Simulation summary

| formula | symmetry | case | theory | remark | volume [Å³ per atom] | measured |
|---|---|---|---|---|---|---|
| Hg1 Mg2 Te4 Zn1 | No. 6 | - | HSE06 | - | 32.9 | - |
| Ca2 Ni1 O6 Pt1 | No. 148 | - | PET-OMat-S (machine-learned potential) | - | 11.8 | - |
| WAu4 | I4/mmm | - | SevenNet-l3i5 (machine-learned potential) | doubtful: it relaxed to a cell whose proportions differ from the given one's by over 8% | 17.6 | - |
| Ge2 Nb1 Ta2 | No. 127 | - | r²SCAN | - | 16.6 | - |
| Ba2MoWO6 | Fm-3m | - | PBEsol | doubtful | 13.0 | - |
| Zr4Se3S | C2 | - | Hartree-Fock | - | 20.7 | - |
| Al3 Co2 Fe1 | No. 139 | ordered, space group I4/mmm, 56% unlike pairs | PBEsol | - | 11.3 | - |
| CuMn2NbO6 | R3 | - | optPBE-vdW | - | 11.0 | - |
| N8 Si5 Zr1 | No. 82 | - | GFN1-xTB (tight binding) | - | 11.0 | - |
| Ag1 Ca1 Sn2 | No. 129 | - | vdW-DF-cx | - | 24.0 | - |
| C8H18N2O4 | No. 12 | P = 1.5 GPa | rVV10 | - | 7.5 | C8H18N2O4 (C2/m) at ambient pressure: volume = 8.38 Å³/atom (298 K, diffraction) |
| Cd1 O6 Sr2 U1 | No. 225 | - | CHGNet 0.3.0 (machine-learned potential) | - | 16.0 | - |
| Ni2 Pt1 Sc4 Sn1 | No. 166 | - | HSE06 | - | 18.0 | - |
| Ir1 O6 Ta2 | No. 164 | - | rMS-RPBEl | - | 10.6 | - |
| Cr1 La1 Ru1 Si2 | No. 119 | - | r²SCAN | - | 18.0 | - |
| Pb1 S3 Te2 Zn4 | No. 139 | - | PBEsol | - | 20.8 | - |
| HfOI2 | R3m | at 1.5 GPa | HSE06+D3 | - | 22.8 | - |
| Hf1 Pb1 Pd1 | No. 216 | - | SOGGA11-X | - | 22.0 | - |
| F34 Fe7 Sn7 | No. 12 | - | PBEsol | not the ground state | 14.1 | - |
| As1 F1 I2 | No. 8 | - | r2SCAN+D3(BJ) | - | 32.6 | - |
| POBr3 (phosphoryl bromide) | No. 39 | - | PET-OMat-S+D3(BJ) (machine-learned potential) | - | 30.1 | POBr3 (Pnma): volume = 29.13 Å³/atom (diffraction) |
| Sr3WO6 (tristrontium tungstate) | No. 225 | P = 3 GPa | LDA | - | 14.4 | - |
| Ga1 In6 N7 | No. 146 | - | PBEsol | - | 14.8 | - |
| Ga1 Ni2 Ti1 | No. 123 | biaxially strained by +0.8% in the (001) plane | r²SCAN | - | 12.8 | unstrained Ga1 Ni2 Ti1 (Fm-3m): volume = 12.71 Å³/atom (diffraction) |